compound & space group & case & functional & remark & result & expt. \\
\hline
Sn2Cu3Ag3 & Amm2, no. 38 & (001) biaxial strain, ε = -1.6% & DFT-PBEsol & doubtful & total energy per atom referenced to zero strain 3.931 meV atom⁻¹ & - \\
spinel Cr2ZnS4 & Fd-3m, no. 227 & [001] axis strained uniaxially by -0.5% & DFT-PBE & - & ρ 3.920 g/cc; average nearest-neighbour interatomic distance 2.368 Å; minimum distance from Cr to its nearest neighbors 2.404 Å; maximum first-shell bond length around chromium 2.408 Å; average transverse strain 0.167 % & unstrained Cr2ZnS4 (kalininite, Fd-3m): density = 4.04 g/cm³ \\
Sn6CoMn2Lu3 & Cmmm, no. 65 & - & DFT-PBE & - & maximum atom-resolved spin moment 2.920 μB & - \\
tetragonal perovskite TiBaO3 & - & - & DFT-HSE06 & - & calculated Eg^dir 3.606 eV & smallest direct gap = 3.05 eV (298 K, optical absorption) \\
Al2InP3 & P3m1, no. 156 & - & PBE+D3(BJ) & - & conduction-band effective mass 0.36 m0 & - \\
GaAlO3 & Cm & - & DFT (LDA) & - & hole conductivity effective mass (directional harmonic mean) 4.088 m0 & - \\
Cu2Ni2Co & R-3m, no. 166 & (0001) biaxial strain, ε = -0.5% & DFT-PBEsol & - & lattice parameter a 2.459 Å; unit-cell parameter c 30.53 Å; ρ 9.454 g/cc; average nearest-neighbour interatomic distance 2.444 Å; minimum distance from Cu to its nearest neighbors 2.459 Å; maximum first-shell bond length around copper 2.531 Å & - \\
ordered Mg0.5Zn0.5Se & P3m1, no. 156 & - & GW (G₀W₀@PBE) & - & calculated band gap 2.70 eV & - \\
PtB & P6_3/mmc, no. 194 & cell parameters taken from LiB & DFT-r2SCAN & - & near-Fermi-level density of states (DOS, window half-width ≈ 0.2 eV) 0.337 states/eV per atom; mean Fermi velocity ⟨vF⟩ 6.816 10⁵ m/s & - \\
MgAg2Sc & Fm-3m, no. 225 & (110) biaxial strain, ε = -1.2% & WC & - & near-Fermi-level density of states (DOS, window half-width ≈ 0.2 eV) 0.663 states/eV per atom; mean Fermi velocity ⟨vF⟩ 5.192 10⁵ m/s & - \\
ordered Mg0.625Zn0.375Se & R3m, no. 160 & - & DFT-PBEsol & - & ρ 5.048 g/cc; average nearest-neighbour interatomic distance 2.681 Å; lattice parameter a 3.808 Å; unit-cell parameter c 74.59 Å; ⟨dNN⟩ (Se site, 6-fold coordination) 2.693 Å & - \\
ScCu3S3 & R-3 & - & DFT-PBE & doubtful: it includes the strain energy of another functional's geometry & formation energy per atom -0.78 eV/atom & - \\
SiO2 & P6322 & +2.4% biaxial strain in the (10-10) plane, other dimensions held & HSE06@PBE & - & calculated band gap 7.12 eV & unstrained SiO2 (phase not stated): band gap = 9.0 eV (indirect) \\
In2GaAlO6 & Cm & -2% biaxial strain in the (001) plane & MACE-MPA-0+D3(BJ) (machine-learned potential) & - & total energy per atom referenced to zero strain 6.057 meV atom⁻¹; mean biaxial stress (tension positive) -4.220 GPa & - \\
RuMnAs & P-62m, no. 189 & (0001) biaxial strain, ε = -2% & DFT-PBE & - & net magnetic moment μ 1.29 μ_B/atom & unstrained RuMnAs (P-62m): net moment = 1.32 μB/atom (from the saturation magnetisation) \\
VHf2N3 & I4/mmm, no. 139 & cell parameters taken from Hf2ZrN3 & DFT-PBEsol & - & spin polarisation near the Fermi level 30.29 %; maximum atom-resolved spin moment 1.296 μB & - \\
Cu2TlBr3 & Cmcm, no. 63 & cell parameters taken from CsCu2Br3 & AM05 & - & conduction-band effective mass 0.38 m0 & - \\
HgCdSeTe & Pmm2, no. 25 & - & DFT-PBE & - & lattice parameter a 4.558 Å; unit-cell edge length b 4.564 Å; unit-cell parameter c 6.419 Å; ρ 6.462 g/cc; average nearest-neighbour interatomic distance 2.756 Å & - \\
AlIn2P3 & I-4m2, no. 119 & - & PET-OMat-S (machine-learned potential) & - & cell volume per atom 24.4 A^3/atom & - \\
H2Mg2SiO5 & Imm2 & +2% biaxial strain in the (001) plane, other dimensions held & HSE06@PBE & - & calculated band gap 6.05 eV & - \\
TaWS4 & P-3m1, no. 164 & - & PBE+D3(BJ) & without LO-TO splitting & highest Γ-point phonon frequency 420 cm⁻¹ & - \\
Ga3Au & Amm2, no. 38 & - & optB86b-vdW & doubtful: it includes the strain energy of another functional's geometry & formation energy per atom -0.05 eV/atom & - \\
Zn2MgTe3 & Imm2, no. 44 & - & LAK & - & conduction-band effective mass 0.16 m0 & - \\
ScGaSi2O7 & C2, no. 5 & - & DFT-PBEsol & - & ρ 3.923 g/cc; average nearest-neighbour interatomic distance 1.706 Å; lattice parameter a 6.331 Å; unit-cell edge length b 8.307 Å; unit-cell parameter c 4.654 Å; lattice angle β of the conventional cell 102.0 deg & - \\